DFT results

ReMoVSe5Te (Cm)
functional: r2SCAN+D3(BJ)
calculated band gap: 0.65 eV

HfO$_8$Sn$_3$ (No. 3), at 12 GPa
functional: DFT-PBEsol
conduction-band effective mass: 0.30 m0

SnTi$_3$ (No. 221), +1.2% biaxial strain in the (110) plane
functional: rev-vdW-DF2
density of states N(E) averaged over approximately E$_F$ ± 0.2 eV: 1.526 states/eV per atom
mean magnitude of the group velocity on the Fermi surface: 1.823 10⁵ m/s
E$_{strained}$ − E$_{unstrained}$: 3.170 meV/atom
half-trace of the in-plane stress tensor (compression negative): 2.687 GPa

Ni2CuAl (P4/mmm)
functional: SCAN+rVV10
ΔE$_f$: -0.45 eV atom⁻¹
measured: Ni2CuAl (alloy, Pm-3m): formation enthalpy = -155.6 kJ/mol (high-temperature direct reaction calorimetry)

AlFe$_6$Ir (No. 166)
functional: DFT-HSE06
calculated band gap: 0.00 eV

AlCr$_2$O$_6$Sc (No. 146), -0.8% uniaxial strain along [0001]
functional: CHGNet 0.3.0 (machine-learned potential)
volume: 10.2 Å3/atom

Hf4VMoN4 (Cm)
functional: DFT-HSE06
calculated band gap: 0.00 eV

Ga$_2$GeIn$_2$O$_8$ (No. 12), -3% biaxial strain in the (001) plane
functional: DFT-PBEsol
remark: doubtful
hole eff. mass (directional harmonic avg.): 4.081 m0

Mo$_2$S$_4$SnTe$_2$ (No. 156)
functional: DFT (LDA)
remark: doubtful: it includes the strain energy of another functional's geometry
ΔE$_f$: -0.45 eV atom⁻¹

Ir$_2$Sc$_2$Zn (No. 71)
functional: PET-OMat-S (machine-learned potential)
remark: without LO-TO splitting
ω$_{max}$(Γ): 262 cm^-1

Ir$_2$SSeSn$_2$ (No. 7), +2.4% biaxial strain in the (010) plane
functional: DFT-HSE06
conduction-band effective mass: 2.29 m0

TiMo5Ge2 (P-4m2), at 12 GPa
functional: DFT (LDA)
calculated band gap: 0.00 eV